Simulation summary

Crystal  Space group  System  measured  Theory  Remark  Result
PdNiSi4  R-3m  neutral Ni vacancy, 24-atom cell, from the pure elements  -  GGA-PBEsol  -  energy of formation 2.3 eV
Ni2PtPd3Si3  Amm2, No. 38  -  -  PET-OMat-S (machine-learned potential)  -  bulk modulus 173 GPa
NiGa2Se4  I-42m, No. 121  -  -  GGA-PBE  -  net spin moment 0.3 μ_B/atom
NaLiTa2O6  R3, No. 146  -  -  AM05  -  electron effective mass 0.82 m_0
Cs2FI  R-3m, No. 166  -  -  GGA-PBEsol  -  formation energy -2.4 eV atom⁻¹
Cd8Te3SSe4  R3m, No. 160  -  -  PET-OMat-S (machine-learned potential)  -  volume 32 Å^3/atom
r-boron nitride  R3m, No. 160  -  -  rVV10  -  harmonic average of the effective mass of holes over crystal directions 0.938 m_0
InAl2P2As  P3m1  -  -  PET-OMat-S (machine-learned potential)  -  bulk modulus 67 GPa
Li6Cl4IBr  Cmmm, No. 65  -  -  GGA-PBEsol  -  electron effective mass 0.42 m_0
ScTaS6  Pm  sheet, 1 layer  -  LDA  -  cleavage energy 0.3 J/m^2
La2Y3LuO9  Cm, No. 8  neutral Y vacancy (site 2 of 3), vs. pure elements, 30 atoms/cell  -  GGA-PBEsol  doubtful: it includes the strain energy of another functional's geometry  energy of formation 12.8 eV
germanium dioxide (GeO2)  -  thin (100)-oriented layer, ~11 Å thick  -  GGA-PBEsol  -  a-axis lattice constant 2.887 angstrom; b-axis lattice constant 4.426 angstrom; average nearest-neighbour interatomic distance 1.858 angstrom; vertical distance between the top and bottom atoms 10.79 angstrom
NbRuCoAl  P4mm, No. 99  -  -  PET-OMat-S (machine-learned potential)  -  formation energy -0.4 eV atom⁻¹
Cd4S2SeTe  Cm, No. 8  (010) facet, slab thickness = 4.3 Å  -  r²SCAN  -  ionization potential 6.1 eV
lithium nickel oxide (LiNiO2)  C2/m, No. 12  (100) facet, slab thickness = 7.1 Å  -  GGA-PBEsol  -  net spin moment 0.2 μ_B/atom
β-cesium chloride  -  (001) facet, slab thickness = 3.4 Å  -  GGA-PBEsol  -  E_vac − E_CBM 1.2 eV
In2Ga2Se3Te  P3m1, No. 156  biaxially strained by -3% in the ordered crystal's own (0001) plane  -  PBE+D3(BJ)  -  a-axis lattice constant 3.849 angstrom; c 16.79 angstrom
lanthanum tantalate (LaTaO4)  P2/c, No. 13  (010) facet, slab thickness = 17.0 Å  -  r²SCAN  -  γ_surf 0.7 J/m^2
Pt  Fm-3m  (001) surface, 6.0 Å film  Pt (Fm-3m): mean surface energy 2.28 J/m² (solid at melting point)  WC  doubtful: it includes the strain energy of another functional's geometry  γ_surf 2.2 J/m^2
nickel monoaluminide (NiAl)  Pmmn, No. 59  (001) facet, slab thickness = 20.4 Å  -  PW91  -  electronic DOS in a window of about ±0.2 eV centered on the Fermi energy 0.578 states/eV per atom
titanium dioxide (TiO2)  Pnma, No. 62  (001) facet, slab thickness = 4.5 Å  TiO2 (P42/mnm): ionisation energy 7.36 eV (single crystal, (001) face, photoelectron spectroscopy)  GGA-PBE  -  ionization potential 6.4 eV
Al3P2As  Imm2  (010) surface, 17.6 Å film  -  r²SCAN  -  γ_surf 1.0 J/m^2
silver cobalt oxide (AgCoO2)  R-3m, No. 166  -  -  PET-MAD-S 1.6 (machine-learned potential)  -  volume 11 Å^3/atom
α-cristobalite silica  -  -  volume 14.11 Å³/atom (10 K, diffraction)  GGA-PBEsol  -  volume 15 Å^3/atom